Task: estimate the HSE06 result for the (11-20) trigonal Sc₃C₂F surface (P-3m1) (9.9 Å thin film).
Answer: computed band gap 1.27 eV

Q: What does vdW-DF-cx give for tetragonal ordered GaTa₀.₅Nb₀.₅O₄ (I-42d)?
A: The computed band gap is 2.13 eV.

Q: What does optB86b-vdW give for the (001) surface of Ru2Al3 (I4/mmm) (14.3 Å film)?
A: The computed band gap is 0.00 eV.

Q: What does HSE06 give for the (100) tetragonal SnSi₂Ge₃ surface (I-4m2) (6.1 Å thick hydrogen-passivated film)?
A: The computed band gap is 1.74 eV.

Q: What does PBE give for the (11-20) rhombohedral Au₂InSnSb₂ surface (R3m) (9.7 Å thin film)?
A: The computed band gap is 0.00 eV.

Measurements on bulk CoGe (P213) find a band gap of 0 eV (metallic, no gap).
Q: What does LDA give for the (001) surface of B20 CoGe (P213) (13.9 Å film)?
A: The computed band gap is 0.00 eV.

In experiments on InSe (gamma, layered, R3m), the optical gap is 1.48 eV (few layers, 5 layers, 300 K, photoluminescence).
Task: estimate the r2SCAN result for a 2D form of gamma-indium monoselenide (R3m) (1 monolayer).
Answer: computed band gap 2.03 eV

Q: What does HSE03 give for trigonal K₃NaTeSeO₈ (P3m1)?
A: The computed band gap is 4.51 eV.

Q: What does r2SCAN give for alpha-rubidium tetrafluoroaluminate (P4/mbm)?
A: The computed band gap is 7.78 eV.

In the lab, Ni2Si (Pnma) shows a band gap of 0 eV (metallic, no gap).
Q: What does PBE give for delta-dinickel silicide?
A: The computed band gap is 0.00 eV.

Task: estimate the PBE result for tetragonal Sr₂TiSnO₆ (I4/m).
Answer: computed band gap 3.05 eV

Q: What does r2SCAN+D3(BJ) give for rhombohedral ordered In₀.₆Ga₀.₄P₀.₆As₀.₄ (R3m)?
A: The computed band gap is 0.53 eV.

Task: estimate the r2SCAN+D3(BJ) result for the (100) tetragonal Sr₂Pb₃ surface (P4/mbm) (12.6 Å thin film).
Answer: computed band gap 0.00 eV

Task: estimate the LDA result for a 2D form of rhombohedral Sn₃S₂Se₄ (R3) (1 monolayer).
Answer: computed band gap 0.85 eV

As measured, bulk SrAlSi (phase not stated) has a band gap of 0 eV (a metal, no gap).
Task: estimate the PBEsol result for the (11-20) hexagonal SrAlSi surface (P-6m2) (4.2 Å thin film).
Answer: computed band gap 0.00 eV

Task: estimate the PBEsol result for tetragonal Ta₂W₂TiC₅ (I4/mmm).
Answer: computed band gap 0.00 eV